Calculated properties

With GGA-PBEsol, we obtain for yttrium monocarbide [Cmcm] a V/N of 15.6 Å³/atom. With PET-OMat-S (machine-learned potential), we obtain for NbVCu8 [Cmmm] a V/N of 12.7 Å³/atom. With LDA, we obtain for As4In5N [R3m] a V/N of 25.2 Å³/atom. Calculations on Bi3Ga5InP3 [P3m1] with r²SCAN yield a V/N of 26.7 Å³/atom. With HSE, we obtain for the Nb-Ta compound NbTa3 [Immm] (at 8 GPa) a V/N of 17.4 Å³/atom. Calculations on rutile tin(IV) oxide with r²SCAN+rVV10 yield a V/N of 12.0 Å³/atom. As measured, it has a volume of 11.91 Å³/atom (diffraction). With r²SCAN, we obtain for AlInWO6 [P312] a V/N of 10.5 Å³/atom. With GGA-PBEsol, we obtain for CuCdGaTe3 [Cm] a V/N of 29.1 Å³/atom. Calculations on WMoPt2Al4 [Pmmm] with PET-OMAD-S (machine-learned potential) yield a V/N of 14.6 Å³/atom. With GGA-PBEsol, we obtain for dibarium stannate [P21/m] a V/N of 19.8 Å³/atom. When Ba2SnO4 (I4/mmm) is measured, the volume is 16.17 Å³/atom (diffraction). Calculations on disodium disulfide [Immm] with PBEsol+D3 yield a V/N of 22.2 Å³/atom. As measured, NaS (R-3m) has a volume of 26.23 Å³/atom (diffraction). With r²SCAN, we obtain for AlGaPSb [P-4m2] (at 1.5 GPa) a V/N of 24.0 Å³/atom. With r²SCAN, we obtain for the Hf-Zn-Ni-Al compound HfZnNiAl [P63mc] a V/N of 15.1 Å³/atom. With GAM, we obtain for ScCuSe2 [P-421m] a V/N of 21.8 Å³/atom. Calculations on BrCaNSr [P63mc] with PET-MAD-S 1.6 (machine-learned potential) yield a V/N of 22.5 Å³/atom. Calculations on lutetium dititanate [C2/m] (uniaxially strained by +1.5% along [001]) with r²SCAN yield a V/N of 14.3 Å³/atom. Calculations on Hf3ZrN (hafnium zirconium nitride) [Pm-3m] with HSE yield a V/N of 18.4 Å³/atom. With GGA-PBEsol, we obtain for Ba2CuSi (barium copper silicide) [R3m] a V/N of 34.2 Å³/atom. With HSE, we obtain for the In-Cu compound InCu3 [P-6m2] a V/N of 15.1 Å³/atom. With HSEsol, we obtain for Ca2Pd3In [R-3m] a V/N of 19.8 Å³/atom. Calculations on H3SBr [R3m] (+3% uniaxial strain along [1-100]) with r²SCAN+D3(BJ) yield a V/N of 15.0 Å³/atom. With SG4, we obtain for the Mn-Fe-Ni compound Mn2FeNi [Pmm2] (at 6 GPa) a V/N of 10.0 Å³/atom. With HISS, we obtain for As2Se6Sn3 [P-3] a V/N of 28.4 Å³/atom. With PET-OMAD-S (machine-learned potential), we obtain for the Au-Pb-Bi compound AuPbBi [F-43m] a V/N of 27.9 Å³/atom. With HSE, we obtain for RbIn4I5 (rubidium indium iodide) [I4/m] ((001) in-plane biaxial strain of +0.75%) a V/N of 45.8 Å³/atom. With HISS, we obtain for W3Mo3Al2C4 (tungsten molybdenum aluminum carbide) [P-3m1] a V/N of 12.2 Å³/atom. With PET-MAD-S 1.6 (machine-learned potential), we obtain for ScMo2Si2 (scandium molybdenum silicide) [P4/mbm] a V/N of 15.2 Å³/atom. With OFR2, we obtain for Mg3Zr2 [R-3m] (+3% biaxial strain in the (0001) plane) a V/N of 23.8 Å³/atom. Calculations on the Sr-Li-Zn-Ga compound SrLiZn2Ga [Imm2] with HSE12+SOC yield a V/N of 21.7 Å³/atom. Calculations on CdSn3O4 (cadmium tin oxide) [Amm2] with r²SCAN+rVV10 yield a V/N of 16.8 Å³/atom. With PET-MAD-S 1.6 (machine-learned potential), we obtain for AgCuGeS2Te [Cm] ((010) in-plane biaxial strain of -1.5%) a V/N of 22.6 Å³/atom. Calculations on CaSn2Se3 (calcium tin selenide) [P-3m1] with r²SCAN yield a V/N of 27.3 Å³/atom.